monoclinic NaP₂S₆Sm (space group #14), on the r2SCAN structure; G0W0 and the Bethe-Salpeter equation, for the lowest exciton, which may be dark or indirect (remark: estimated for the indirect exciton, with the direct one at 4.00 eV; 4f levels left out); calculated optical gap E_opt: 3.93 eV
orthorhombic ClFeO (space group #59); r2SCAN+D4; stiffness matrix element C33: 29.7 GPa; stiffness matrix element C44: 11.4 GPa; stiffness matrix element C66: 56.1 GPa
Al₂Be₃O₁₈Si₆ beryl; PBE; a-axis length: 9.305 Å; c: 9.278 Å [measured: a = 9.21, c = 9.2 Å (beryl)]
NaB3O5 (space group P21/c); vdW-DF-cx; mean atomic volume: 11.2 Å3/atom [measured: volume 11.12 Å³/atom (diffraction)]
La3Si2 (space group P4/mbm); SCAN; a-axis length: 7.935 Å; c: 4.456 Å [measured: a = 7.87, c = 4.5 Å]
Na5Al3F14 (space group P4/mnc); r2SCAN0; calculated bandgap: 10.62 eV
β-FeNaO₂; BEEF-vdW (remark: in its own antiferromagnetic order); total magnetic moment per atom: 0.00 μB/atom [measured: FeNaO2 (R-3m): saturation moment per atom 1.25 μB (in a saturating field, pulsed-field magnetization to 25 T)]
tetragonal AgGaS₂; PBEsol (remark: without LO-TO splitting); maximum zone-center phonon frequency (no LO-TO splitting): 351 cm⁻¹ [measured: highest zone-centre phonon 368 cm⁻¹ (a transverse E mode)]
KYbSiS4 (space group P21); revTPSS; a-axis length: 6.402 Å; cell length b: 6.604 Å; c: 8.652 Å; β: 107.16 deg [measured: a = 6.316, b = 6.557, c = 8.571 Å (single crystal, 298 K, single-crystal X-ray diffraction, on the paper's own axes)]
delafossite AlCuO₂ (space group #166); HSE06; calculated E_g^dir: 3.99 eV
CsTa3O6(SeO3)2 (space group P-3m1); revPBE+D3; calculated bandgap: 2.69 eV
fluorite CaF₂; r2SCAN+D3; mean atomic volume: 13.3 Å3/atom [measured: volume 13.59 Å³/atom (diffraction)]
CuCrO2 (space group R-3m); revTPSS; spin moment per Cr atom: 2.31 Bohr magnetons [measured: ordered moment 2.8 μB (single crystal, for Cr, 5 K, neutron diffraction)]
monoclinic CaO₆Sr₂W (space group #14), on the r2SCAN structure; r2SCAN with independent particles and HSE06's gap, where absorption reaches 1 per μm; calculated optical gap E_opt: 4.91 eV [measured: band gap 3.6 eV (powder, diffuse reflectance)]
orthorhombic CuGeO3 (space group Pmma); revPBE+D3; electronic contribution to the dielectric constant: 5.61 [measured: electronic permittivity 3.5 (along x)]
pyrite-type MnTe2 (space group Pa-3); vdW-DF2; enthalpy of formation: -0.12 eV/atom [measured: formation enthalpy -124.7 kJ/mol (powder, 298 K, EMF with liquid electrolyte)]
Ta5Ge3 (space group I4/mcm); HSE06+D3; a-axis length: 6.535 Å; c: 11.854 Å [measured: a = 6.6, c = 12.01 Å (α, tetragonal)]
tetragonal Mn₃O₈Ta₂ (space group #88); vdW-DF2 (remark: in its own antiferromagnetic order); total magnetic moment per atom: 0.00 μB/atom
1T-Se₂Sn; r2SCAN; mean atomic volume: 27.8 Å3/atom [measured: volume 25.74 Å³/atom (diffraction)]
A15 AlNb₃ (space group #223); BEEF-vdW; spin moment per Nb atom: 0.00 Bohr magnetons
B2 AlCo (space group #221); PBE; enthalpy of formation: -0.59 eV/atom [measured: formation enthalpy -26.4 kcal/mol (298 K)]
normal spinel Al₂MgO₄; revTPSS; mean atomic volume: 9.6 Å3/atom [measured: volume 9.87 Å³/atom (diffraction)]
B2 AlRu; LAK; stiffness matrix element C33: 326 GPa; stiffness matrix element C44: 124 GPa; stiffness matrix element C66: 124 GPa
chalcocyanite (CuO₄S); PBE; electronic contribution to the dielectric constant: 7.08